First-principles data

Within PBEsol, cubic InN (space group F-43m, No. 216) (+1.5% uniaxial strain parallel to [110]) (remark: without LO-TO splitting) is found to have a highest-frequency Γ mode without LO–TO splitting of 452 cm-1. In the lab, InN (F-43m) shows a highest zone-centre phonon of 457 cm⁻¹ (film, Raman scattering).